DFT results

GGA-PBEsol run on L12 Pt3Ti (Pm-3m, no. 221) finished: formation energy = -0.89 eV/atom
r2SCAN meta-GGA run on AgAuAl2 (Pm), 3 + 3 superlattice finished: average volume per atom = 16.9 Å3/atom
SevenNet-0 (machine-learned potential) run on Ni2B (dinickel boride) (P63/mmc, no. 194) finished: formation energy = -0.15 eV/atom; vs expt.: Ni2B (tetragonal, I4/mcm): formation enthalpy -63.8 kJ/mol (298 K)
GGA-PBEsol run on ZrSnS4 (I-4) finished: G_VRH = 5.75 GPa, Young's modulus E in the Hill approximation = 14.58 GPa, C11 = 15.42 GPa, C12 = 3.40 GPa, C13 = 13.48 GPa, C33 = 27.39 GPa
PET-OMat-S (machine-learned potential) run on MoCo3Ni4 (I4/mmm) finished: average volume per atom = 11.3 Å3/atom
r²SCAN+SOC run on fluorite-type PtAl2 (Fm-3m) finished: average volume per atom = 17.1 Å3/atom; vs expt.: volume 17.20 Å³/atom (diffraction)
GGA-PBEsol run on Ga4SSe4Te (Imm2, no. 44), superlattice with 1/1 periodicity finished: E_onset (α = 10 μm⁻¹) = 2.566 eV, reflectance (589 nm) = 26.64 %, index of refraction n for 589 nm light = 3.129, absorption index k at 589 nm = 0.110, index of refraction n for 193 nm light = 1.708, absorption index k at 193 nm = 2.080
r2SCAN meta-GGA run on ZrTa2N (P4/nmm) finished: near-Fermi-level density of states (DOS, window half-width ≈ 0.4 eV) = 0.633 states/eV per atom
GGA-PBEsol run on CaCuSb (calcium copper antimonide) (F-43m, no. 216) finished: average volume per atom = 22.2 Å3/atom; vs expt.: CaCuSb (P63/mmc): volume 23.29 Å³/atom (diffraction)
M05-2X run on KBrF (I4/mmm) finished: calculated E_gap = 6.28 eV
r2SCAN meta-GGA run on Cd5SSeTe4Zn (P3m1, no. 156), superlattice with 2/2 periodicity finished: average volume per atom = 31.3 Å3/atom
HSE06 hybrid DFT run on Mg3S2Se2Zn (Cmm2, no. 35), superlattice with 1/1 periodicity finished: formation energy = -1.32 eV/atom